When ScZn [Fd3̄m, No. 227] (keeping the LiZn lattice) is calculated with PBEsol, the mean nearest-neighbor separation is 2.624 Å and the average distance from the Sc site to its 8 nearest neighbors is 2.624 Å.

We ran PET-OMAD-S (machine-learned potential) on D022 TiAl3 [I4/mmm] (at 3 GPa) (remark: without LO-TO splitting) and found that its ω_max(Γ) is 351 1/cm.

We ran PBEsol on RbScS₂ [R3̄m, No. 166] and found that its elastic stiffness constant C33 is 103.9 GPa, its elastic stiffness constant C44 is 32.99 GPa, its polycrystalline Poisson's ratio ν (Hill average) is 0.242, its polycrystalline longitudinal sound velocity is 5.268 km/s, its aggregate shear-wave velocity VS is 3.073 km/s and its Debye temperature from elastic constants is 354.5 K.

We ran LDA on antifluorite potassium sulphide and found that its VRH shear modulus G is 10.64 GPa, its modulus of elasticity (Hill average) is 27.76 GPa, its elastic stiffness constant C11 is 39.71 GPa, its elastic stiffness constant C12 is 15.60 GPa, its elastic stiffness constant C44 is 9.79 GPa and its highest Γ-point phonon frequency of the simulation cell is 196.5 1/cm.

We ran GW (G0W0 from PBE) on zinc-blende aluminum arsenide [F4̄3m, No. 216] (under an applied pressure of 6 GPa) and found that its computed band gap is 1.92 eV. As measured, AlAs (cubic, F-43m) at ambient pressure has a band gap of 2.16 eV (indirect).

We ran PBEsol on rock-salt strontium sulphide [Fm3̄m, No. 225] (under an applied pressure of 6 GPa) and found that its atomic volume is 24.2 Å³/atom. Experiment gives SrS (Fm-3m) at ambient pressure a volume of 27.14 Å³/atom (diffraction).

We ran LDA on ZnCdS2 [P-4m2] and found that its VRH shear modulus G is 25.73 GPa, its modulus of elasticity (Hill average) is 69.40 GPa, its highest Γ-point phonon frequency of the simulation cell is 316.1 1/cm, its ΔH_mix relative to ZnS (F4̄3m) and CdS (F4̄3m) is 16.21 meV per atom, its polycrystalline Poisson's ratio ν (Hill average) is 0.348 and its polycrystalline longitudinal sound velocity is 4.836 km/s.

We ran LDA on MgCd₂Se₃ [P3m1, No. 156] and found that its atomic volume is 26.4 Å³/atom.

We ran GW (G0W0 from PBE) on SiGe [Pmma] (-1.5% biaxial strain in the (001) plane) and found that its computed minimum direct band gap is 1.119 eV.

We ran PBEsol on InAl2As3 [I-4m2] and found that its mass density is 4.440 g/cm^3, its mean nearest-neighbor separation is 2.493 Å, its a is 4.112 Å, its cell length c is 17.41 Å and its average distance from the In site to its 4 nearest neighbors is 2.605 Å.

When Nb₂CAs MAX phase is calculated with MACE-MPA-0 (machine-learned potential), the atomic volume is 14.6 Å³/atom.

When Al4As3Sb [I-42m] is calculated with PBEsol, the ΔHf is -0.34 eV per atom.

We ran r²SCAN on CsCl-type rhodium aluminide (under an applied pressure of 6 GPa) and found that its average DOS within approximately ±0.2 eV of the Fermi level is 0.233 states/eV per atom and its mean carrier speed at the Fermi energy is 5.697 10⁵ m/s.

When anatase titania [I4₁/amd, No. 141] is calculated with rigid-ion Morse (force field), the atomic volume is 11.4 Å³/atom. Experimentally, it has a volume of 11.35 Å³/atom (298 K, diffraction).

We ran r²SCAN on SrPt2 [Fd-3m] and found that its computed band gap is 0.00 eV. When it is measured, the band gap is 0 eV (C15, a metal, no gap).

We ran PET-OMat-S (machine-learned potential) on Ge₂SiC [P4̄m2, No. 115] ((001) biaxial strain, ε = -3%) and found that its energy relative to the unstrained structure is 16.73 meV per atom and its mean in-plane normal stress in the tension-positive convention is -5.374 GPa.